Measurements on PtS2 (P-3m1) find a volume of 18.26 Å³/atom (diffraction). PET-MAD-S 1.6+D3(BJ) (machine-learned potential) predicts that PtS2 (P63mc) has a mean atomic volume of 19 Å3/atom.
PBEsol gives orthorhombic Cu₄K₄S₃Se (Imm2, orthorhombic) (biaxially strained by -1.2% in the (010) plane) a mean atomic volume of 21 Å3/atom.
PBEsol predicts that triclinic P₃PbSbSn₂Zn (P1, triclinic) has a mean atomic volume of 27 Å3/atom.
rVV10 predicts that orthorhombic F₆NNiO₂ (Cmmm, orthorhombic) (P = 1.5 GPa) has a mean atomic volume of 11 Å3/atom.
PBEsol predicts that LaPt2AgSi2 (P-3m1) has a mean atomic volume of 18 Å3/atom.
PET-MAD-S 1.6 (machine-learned potential) predicts that tetragonal InLuScZn (I4/mmm, tetragonal) (biaxially strained by -3% in the (110) plane) has a mean atomic volume of 21 Å3/atom.
rVV10 predicts that rhombohedral hafnium disulphide (R3̄m, rhombohedral) has a mean atomic volume of 23 Å3/atom.
PBEsol gives monoclinic GeMg₄SSe₄ (Cm, monoclinic) a mean atomic volume of 20 Å3/atom.